DFT results

PBEsol predicts that CGe$_2$Si$_5$(100) (I-4) (5.3 Å thick) has a theoretical minimum direct energy gap of 0.768 eV.
LDA gives Al$_3$NiPt(11-20) (P3m1) (6.2 Å thick) a work function Φ of 4.9 eV.
PBE gives a neutral Ga-on-Ti antisite defect in GaO$_6$TaTi (P4$_2$nm) (periodic cell with 36 atoms) a theoretical largest gap near E$_F$ of 1.936 eV and a theoretical energy gap between occupied and unoccupied states of 0.000 eV.
HSE03 predicts that a sheet of MoAsF (R3m) (1 layer) (remark: doubtful) has an ionization potential (IP) of 6.1 eV.
WC predicts that ClHSr (P4/nmm) has a harmonic mean of the directional hole effective masses of 4.342 m_e.
PBEsol gives AsGaIn$_4$P$_4$ (Cm) a shortest interatomic distance of 2.364 Å.
MACE-MPA-0 (machine-learned potential) gives Ga substituting for Zn in MgZnO2 (R-3m) (1 in 7) a ΔE$_{sub}$ of 0.5 eV.
r2SCAN+D3(BJ) predicts that a two-dimensional crystal of gamma-GaSe (R3m) (1-layer) has a nearest-neighbor distance averaged over all atoms of 2.446 Å, a thickness t measured between outermost atomic centres of 4.760 Å and a unit-cell edge length a of 3.751 Å.
revPBE predicts that bcc In(001) (11.5 Å thick) has an electronic density of states near the Fermi level (within about 0.2 eV) of 0.543 states/eV per atom.
PBE+D3(BJ) gives a two-dimensional crystal of matlockite-type FISr (1-layer) an ionization potential (IP) of 6.7 eV.
PBEsol gives Al$_5$Nb (C2/c) a unit-cell edge length a of 8.685 Å, a cell parameter along the b axis of 5.014 Å and a c-axis lattice parameter of 9.307 Å.
PBEsol gives a neutral Se monovacancy in a sheet of ordered GeS$_{0.5}$Se$_{0.5}$ (periodic cell with 32 atoms) (remark: doubtful) a CBM depth below vacuum of 3.7 eV.
In experiments on undoped Zr0.5Ti0.5O2 (alloy, Pbcn), the band gap is 3.65 eV (diffuse reflectance at room temperature). HSE06 predicts that Hf replacing Zr in ordered Zr$_{0.5}$Ti$_{0.5}$O$_2$ (P2/c) (site fraction 1/6) has a theoretical largest gap near E$_F$ of 4.454 eV and a theoretical energy gap between occupied and unoccupied states of 4.454 eV.
PW91 gives Mg$_2$O$_3$Zn(010) (Immm) (8.5 Å thick) a theoretical bandgap of 2.6 eV.
PBEsol gives HfTi$_2$ (P-6m2) a unit-cell edge length a of 4.663 Å, a c-axis lattice parameter of 2.886 Å, a volumetric mass density of 8.378 g/cc, a nearest-neighbor distance averaged over all atoms of 2.757 Å and a shortest interatomic distance of 2.692 Å.
PBE gives a neutral Ge-on-Te antisite defect in rhombohedral GeTe ((0001) biaxial strain ε = +1%, 32-atom cell, Te-rich limit) (remark: doubtful: it includes the strain energy of another functional's geometry) an E$_{form}$ of 1.5 eV.